Calculated properties

## PtSnHfSe$_6$ (space group Cm, no. 8), neutral Se vacancy (next to 1 Hf and 2 Sn), 27-atom host supercell
HSE06+D3(BJ) results
computed widest gap near the Fermi level: 1.038 eV
computed gap between filled and empty levels: 1.038 eV

## Zn$_3$CdS$_2$Te$_2$ (space group P$\bar{4}$m2, no. 115), As substitutional on Te, 1 in every 8 substituted
GGA-PBEsol results
computed widest gap near the Fermi level: 0.647 eV
computed gap between filled and empty levels: 0.000 eV

## SnS$_2$ (space group I4$_1$/amd, no. 141), Lu substitutional on Sn, 1 in every 8 substituted
HSE results
computed widest gap near the Fermi level: 1.660 eV
computed gap between filled and empty levels: 0.000 eV
expt.: SnS2 (P-3m1): band gap = 2.28 eV (single crystal, p-type, halogen-free vapor transport, 5% excess sulfur)

## ScSe$_2$, neutral Se vacancy (3-fold site) in a sheet, 36-atom host supercell
HSE results
computed widest gap near the Fermi level: 2.451 eV
computed gap between filled and empty levels: 2.451 eV

## Cd$_5$MgS$_2$Te$_4$ (space group Cm, no. 8), neutral S vacancy (next to 2 Cd and 2 Mg), 24-atom host supercell
HSE results
computed widest gap near the Fermi level: 1.577 eV
computed gap between filled and empty levels: 1.577 eV

## CaF$_2$ (space group Fm$\bar{3}$m, no. 225), Cu substitutional on Ca, 1 in every 16 substituted
r²SCAN results
remark: doubtful: the run may have ended in a false, metastable or unconverged electronic or spin state
computed widest gap near the Fermi level: 5.812 eV
computed gap between filled and empty levels: 0.000 eV
expt.: undoped CaF2 (Fm-3m): band gap = 12.1 eV

## Ga$_3$In$_3$Sc$_2$N$_8$ (space group Cm, no. 8), neutral In antisite on the Ga site (site 2 of 3), 32-atom host supercell
HSE results
computed widest gap near the Fermi level: 2.218 eV
computed gap between filled and empty levels: 2.218 eV

## YSc6GaN8 (space group Pmm2), P substituting for N (site 4 of 8), 1 in 16
DD-r2SCANH results
computed widest gap near the Fermi level: 0.753 eV
computed gap between filled and empty levels: 0.753 eV

## Li4CdP2 (space group R-3m)
HSE03 results
computed widest gap near the Fermi level: 1.064 eV
computed gap between filled and empty levels: 1.064 eV

## Ga$_2$In$_6$TeSe$_7$, 2D sheet
HSE results
computed widest gap near the Fermi level: 2.291 eV
computed gap between filled and empty levels: 2.291 eV

## MgCdTe2 (space group Pmm2)
PBE0 results
computed widest gap near the Fermi level: 2.883 eV
computed gap between filled and empty levels: 2.883 eV

## wolframite-type ScNbO4 (space group P2/c), Te substituting for Nb, 1 in 4
HSE results
computed widest gap near the Fermi level: 2.799 eV
computed gap between filled and empty levels: 0.853 eV
net spin moment of the cell: 1 μB
largest spin moment on one atom: 0.166 μB
expt.: undoped ScNbO4 (monoclinic wolframite-type, P2/c): band gap = 4.8 eV (powder, UV-vis diffuse reflectance)

## rhombohedral GaLaO$_3$, neutral La antisite on the Ga site, 30-atom host supercell
GGA-PBEsol results
computed widest gap near the Fermi level: 3.720 eV
computed gap between filled and empty levels: 3.720 eV
expt.: undoped GaLaO3 (Pnma): band gap = 4.4 eV

## W3MoSe2Te6 (space group P3m1)
RS-DDH results
computed widest gap near the Fermi level: 0.717 eV
computed gap between filled and empty levels: 0.717 eV

## Ga$_2$CuLiSe$_4$ (space group I$\bar{4}$2m, no. 121), Zn substitutional on Ga, 1 in every 10 substituted
GGA-PBEsol results
computed widest gap near the Fermi level: 0.615 eV
computed gap between filled and empty levels: 0.000 eV

## Lu$_2$SiO$_5$ (space group P2$_1$/c, no. 14), Hf substitutional on Lu (site 2 of 2), 1 in every 8 substituted
DD-r2SCANH results
computed widest gap near the Fermi level: 5.129 eV
computed gap between filled and empty levels: 2.576 eV
net spin moment of the cell: 1 μB
expt.: undoped Lu2SiO5 (C2/c): optical gap = 6.6 eV (8 K)

## Li$_3$Cs$_2$I$_5$ (space group C2/m, no. 12), Te substitutional on I (3-fold site), x_Te = 6.67%
HSE results
computed widest gap near the Fermi level: 2.761 eV
computed gap between filled and empty levels: 1.587 eV
net spin moment of the cell: 1 μB
largest spin moment on one atom: 0.524 μB

## Al$_5$B$_2$N$_7$ (space group R3m, no. 160)
HLE17 results
computed widest gap near the Fermi level: 3.738 eV
computed gap between filled and empty levels: 3.738 eV

## SiGe (space group Pmm2, no. 25), P substitutional on Si (site 3 of 5), 1 in every 16 substituted
HSE results
computed widest gap near the Fermi level: 0.984 eV
computed gap between filled and empty levels: 0.000 eV
expt.: Si0.5Ge0.5 (alloy, amorphous): optical gap = 1.43 eV (film, hydrogenated a-Si,Ge:H, about 50 at.% Ge, magnetron sputtered, Tauc plot)

## GeSe$_2$ (space group Fdd2, no. 43), Re substitutional on Ge (site 1 of 2), 1 in every 12 substituted
DD-RSH-CAM results
computed widest gap near the Fermi level: 1.759 eV
computed gap between filled and empty levels: 1.759 eV
net spin moment of the cell: 1 μB
largest spin moment on one atom: 0.708 μB
expt.: undoped GeSe2 (amorphous): optical gap = 2.2 eV (optical absorption)

## MoW$_3$S$_8$ (space group P$\bar{6}$m2, no. 187)
DFT-LDA results
computed widest gap near the Fermi level: 0.834 eV
computed gap between filled and empty levels: 0.834 eV
expt.: Mo0.25W0.75S2 (alloy, P63/mmc): band gap = 2.27 eV (1 layer, 300 K, scanning tunnelling spectroscopy)

## KNbO3 (space group Pm), As substituting for Nb, 1 in 8
r2SCAN0 results
remark: doubtful: the cells may differ in a second way, such as a distortion that only some of them made, so their differences needn't come from the stated change
computed widest gap near the Fermi level: 4.141 eV
computed gap between filled and empty levels: 4.141 eV

## GeSeTe (space group C2, no. 5), neutral Ge vacancy, 36-atom host supercell
PBE0 results
computed widest gap near the Fermi level: 1.704 eV
computed gap between filled and empty levels: 1.704 eV

## bridgmanite (MgSiO$_3$), Fe substitutional on Mg, 1 in every 8 substituted
r²SCAN results
remark: doubtful
computed widest gap near the Fermi level: 1.823 eV
expt.: undoped MgSiO3 (enstatite, Pbca): band gap = 8.8 eV (300 K, normal-incidence specular reflectance)

## Zn$_2$STe (space group R3m, no. 160)
HSE results
computed widest gap near the Fermi level: 1.267 eV
computed gap between filled and empty levels: 1.267 eV
expt.: ZnS0.5Te0.5 (alloy): band gap = 2.36 eV

## beta-Y$_2$Si$_2$O$_7$ (space group C2/m, no. 12), Ru substitutional on Si, x_Ru = 16.7%
TPSS results
remark: doubtful
computed widest gap near the Fermi level: 2.064 eV

## Ga2S2Te (space group I41md)
DD-r2SCANH results
computed widest gap near the Fermi level: 3.515 eV
computed gap between filled and empty levels: 3.515 eV

## InNaK$_2$I$_4$ (space group P2/m, no. 10), Br substitutional on I (next to 1 In, 3 K and 2 Na), x_Br = 6.25%
r2SCAN0+SOC results
computed widest gap near the Fermi level: 4.256 eV
computed gap between filled and empty levels: 4.256 eV

## ZrHg$_3$Se$_2$Cl$_6$ (space group P2$_1$/c, no. 14), Ga substitutional on Hg (site 1 of 2), 1 in every 6 substituted
rMS-RPBEl results
computed widest gap near the Fermi level: 1.424 eV
computed gap between filled and empty levels: 0.278 eV

## BaSr11Ti2O16 (space group Pmmm)
GGA-PBEsol results
computed widest gap near the Fermi level: 2.918 eV
computed gap between filled and empty levels: 2.918 eV

## 2H-AlCuO$_2$, Ag substitutional on Al, 1 in every 8 substituted
HSE results
remark: doubtful: the run may have ended in a false, metastable or unconverged electronic or spin state
computed widest gap near the Fermi level: 2.223 eV
computed gap between filled and empty levels: 0.000 eV
net spin moment of the cell: 0.500 μB
largest spin moment on one atom: 0.209 μB

## KTeOF3 (space group P21), Bi substituting for Te, 1 in 4
GGA-PBEsol results
computed widest gap near the Fermi level: 3.626 eV
computed gap between filled and empty levels: 0.544 eV